Computed values

Formula	Space group	System	Functional	Cell volume per atom [Å^3/atom]	observed
NiAg3In8	C2	ε_[001] = -0.5%, uniaxial	GGA-PBEsol	20.7	-
CoPt3Cu2	P3m1	-	PET-OMat-S (machine-learned potential)	13.8	-
TaIrTe4	Pmn21	-2% biaxial strain in the (001) plane	PBE+D3(BJ)	24.7	-
GeSi2O6	C222	-	PET-OMat-S (machine-learned potential)	14.9	-
boron nitride	Fmm2	ε_[100] = -2.4%, uniaxial	rev-vdW-DF2	8.8	unstrained BN (F-43m): volume = 5.91 Å³/atom (diffraction)
Sn2SSe	Cm	-	rev-vdW-DF2	26.0	-
GeSi7	I-42m	-	GGA-PBEsol	20.4	-
AsVSe4	P-6m2	-	PBE+D3(BJ)	20.9	-
Pb3Se2Te	C2/c	-2.4% biaxial strain in the (100) plane	MACE-MPA-0 (machine-learned potential)	31.3	-
InGaAlP3	P3m1	+1.5% biaxial strain in the (11-20) plane	GGA-PBEsol	22.4	-
Sn3ZnS4	P3m1	-	r²SCAN	30.6	-
InBi	F-43m	-	PET-OMat-S (machine-learned potential)	40.4	InBi (P4/nmm): volume = 29.88 Å³/atom (diffraction)